First-principles data

When Mo$_2$W (Fmmm, orthorhombic) is calculated with PBEsol, the volume is 15.5 Å³ per atom.
We ran PBE on MnRu$_3$ (P4/mmm, tetragonal) and found that its density is 11.06 g/cm³, its mean distance to the nearest neighbour is 2.646 Å, its lattice constant a is 2.685 Å, its lattice constant c is 7.458 Å and its mean distance from the Ru site to its 12 nearest neighbours is 2.675 Å.
We ran r2SCAN on ordered Sn$_{1.5}$Si$_{1.5}$Ge$_2$C (Pmm2, orthorhombic) ((100) in-plane biaxial strain of +2%, no out-of-plane cell relaxation) and found that its density of states within about 0.4 eV of the Fermi level is 0.132 states/eV per atom, its energy relative to the unstrained cell is 9.702 meV/atom and its mean in-plane stress, positive in tension is 3.784 GPa.
When PtSi$_4$Ti$_3$ (P2$_1$/m, monoclinic) (uniaxial strain ε = +1.2% along [100]) is calculated with PBE, the lattice constant a is 6.794 Å, the lattice constant b is 3.687 Å, the lattice constant c is 9.619 Å, the density is 6.220 g/cm³, the mean distance to the nearest neighbour is 2.487 Å and the shortest distance from Ti to its first shell of neighbours is 2.504 Å.
When FI$_2$NiV (C2/m, monoclinic) is calculated with LDA, the density of states within about 0.4 eV of the Fermi level is 0.870 states/eV per atom and the largest spin moment on one atom is 2.403 μB.
When ordered Mg$_{0.5}$Zn$_{0.5}$O (Pmn2$_1$, orthorhombic) (at a pressure of 5 GPa) is calculated with PBEsol, the lowest optical phonon at the zone centre (negative if imaginary) is 101.9 cm⁻¹ and the mean electronic relative permittivity is 3.709.
When ordered Ba$_3$Si$_{0.5}$Ge$_{0.5}$O$_5$ (I-42m, tetragonal) (ε$_{biax}$ = +1% in the (110) plane) is calculated with PBEsol, the calculated smallest direct gap is 3.040 eV.
When simple cubic silicon is calculated with LDA, the volume is 15.7 Å³ per atom. Measurements on Si (Fd-3m) find a volume of 20.02 Å³/atom (diffraction).
We ran PBEsol on Ge3Si2C3 (Pm) (+2.4% biaxial strain in the (100) plane, other dimensions held) (remark: doubtful) and found that its energy relative to the unstrained cell is 13.88 meV/atom.
When CuZr$_3$ (Pm-3m, cubic) is calculated with PET-OMat-S (machine-learned potential), the volume is 20.1 Å³ per atom.
When HgTe (F-43m) (on the lattice of CdTe) is calculated with CHGNet 0.3.0 (machine-learned potential), the bulk modulus is 28 GPa. Experiment gives unstrained HgTe (zincblende, F-43m) a bulk modulus of 43 GPa.
We ran PET-OMat-S+D3(BJ) (machine-learned potential) on ordered Cd$_{0.75}$Zn$_{0.25}$S$_{0.75}$Se$_{0.25}$ (R3m, rhombohedral) and found that its volume is 24.5 Å³ per atom.